Computed values

crystal	space group	case	functional	remark	result	experiment
YPd2	I4/mmm	-	r²SCAN	-	E_f -0.86 eV/atom	-
GeSi11As	Cm, monoclinic	non-spin-polarized	HSE	-	computed minimum vertical gap between the valence and conduction bands 0.82 eV; ρ_calc 2.82 g/cm³	-
CaLa2O3(CO3)	P-62m, hexagonal	-	r²SCAN	-	ρ_calc 4.76 g/cm³; decomposition energy ΔE_d (compound minus competing phases) 56 meV per atom; cohesive energy 6.49 eV/atom	-
Cs2NaBiCl6	Fm-3m, cubic	(110)-oriented surface	r2SCAN+rVV10	-	surface formation energy 0.28 J m⁻²	-
NaCrV4O12	P-1, triclinic	-	r2SCAN+U	-	mean atomic volume 11.3 Å³/atom	-
CaY2ZnAl2Hf2O12	I-42d	-	r2SCAN+U, at the ground state's structure	-	estimated E_C − E_5d(Ce³⁺) 0.61 eV	-
CdTiO3	Pnma, orthorhombic	-	r²SCAN	-	E_f -2.52 eV/atom	CdTiO3 (R-3): formation enthalpy = -1231 kJ/mol (298 K, Barin's thermochemical tables)
Mg3Zn15Ge2F40	Pm, monoclinic	-	HSE	-	mean atomic volume 12.0 Å³/atom	-
SrNi2B2C	I4/mmm, tetragonal	(101)-oriented surface, non-spin-polarized	r²SCAN	-	workfunction 1.91 eV	-
Ta4MoS10	Cm, monoclinic	-	r2SCAN+rVV10	the magnetic order is undecided	magnetic moment 0.13 μB/atom	-
NaAcSe2	R-3m, rhombohedral	-	an estimate of Ce³⁺'s light (PBEsol ΔSCF and a learned potential's force constants)	-	estimated Ce³⁺ Stokes shift 0.19 eV; estimated bandwidth of each component of the Ce³⁺ emission doublet at 300 K 167 meV	-
Ca2LaMg2Ge2O8(AsO4)	I41/acd, tetragonal	-	r²SCAN	-	mean atomic volume 12.2 Å³/atom	-
Os3Ir	Pmmn	(001) surface	r²SCAN	-	surface formation energy 3.40 J m⁻²	-
Fe3Co4Si	Im-3m	(310) surface	r²SCAN	-	surface formation energy 2.85 J m⁻²	-
NiPt2P6	Pbca, orthorhombic	-	r²SCAN	-	E_f -0.66 eV/atom	-
Ni3IrAs3Se5	P1, triclinic	(100)-oriented surface	r²SCAN	-	surface formation energy 0.55 J m⁻²	-